Computed values

VMoSe2Te2 (space group P3m1) by PBE+D3(BJ) -> net magnetization 0.1 μB/atom
TiTaO4 (space group P-4m2), P = 16 GPa by hybrid DFT (HSE06) -> net magnetization 0.2 μB/atom
chromium(II,III) fluoride (space group C2/c), ferromagnetically ordered by vdW-DF2 -> net magnetization 1.0 μB/atom
HfRuTi2O8 (space group P2), in the HfZrTi2O8 lattice by DFT-PBE -> net magnetization 0.2 μB/atom
VSnS2Se2 (space group P-3m1) by PBE+D3(BJ) -> net magnetization 0.2 μB/atom
Fe2CoPt2Ir3 (space group Pmm2), biaxially strained by -3% in the (010) plane by DFT-PBE -> net magnetization 1.0 μB/atom
MgMnSeTe (space group Pmm2) by DFT (LDA) (remark: not the ground state) -> net magnetization 1.2 μB/atom
SRO (space group I4/mcm), biaxially strained by +1% in the (001) plane by DFT (r2SCAN) -> net magnetization 0.4 μB/atom [expt.: unstrained SrRuO3 (perovskite): saturation moment per atom 0.32 μB (approximate, ground state)]
Mn2Ta2O7 (space group Fd-3m), biaxially strained by +1.6% in the (001) plane by DFT-PBE (remark: not the ground state) -> net magnetization 0.9 μB/atom
AuCoAs (space group P-62m) by PW91 -> net magnetization 0.3 μB/atom
FeCoPtNi (space group Pmmm), at 4.5 GPa by WC -> net magnetization 1.4 μB/atom [expt.: Fe0.25Co0.25Ni0.25Pt0.25 (alloy, Fm-3m) at ambient pressure: saturation moment per atom 1.456 μB (50 K, isothermal magnetization curve)]
MnFePtCo (space group P4mm) by DFT (LDA) -> net magnetization 2.2 μB/atom
MnFePtPd (space group Pmmm) by DFT-PBEsol (remark: not the ground state) -> net magnetization 1.8 μB/atom
Nb3Co3Ge2Si (space group P-62m), -2% biaxial strain in the (10-10) plane by DFT-PBEsol -> net magnetization 0.1 μB/atom
NaTiSi2O6 pyroxene (space group C2/c), under uniaxial strain of +1.5% in the [100] direction by DFT-PBE -> net magnetization 0.1 μB/atom
TiCo (space group Pm-3m) by rSCAN (remark: not the ground state; doubtful) -> net magnetization 0.4 μB/atom